## barium indium tantalate (Ba2InTaO6) (P4/mmm, tetragonal)
r²SCAN results
theoretical density: 7.672 g/cm³
average distance from each atom to its closest neighbor: 2.181 Å
cell length a: 4.129 Å
cell parameter along the c axis: 8.462 Å
average nearest-neighbor distance at the 6-coordinate Ta site: 2.021 Å

## NaTa3O8 (Pmmn, orthorhombic), [010] axis strained uniaxially by +1.2%
PBEsol results
V/N: 14.4 Å³/atom
measured: unstrained NaTa3O8 (Ibam): volume 11.05 Å³/atom (diffraction)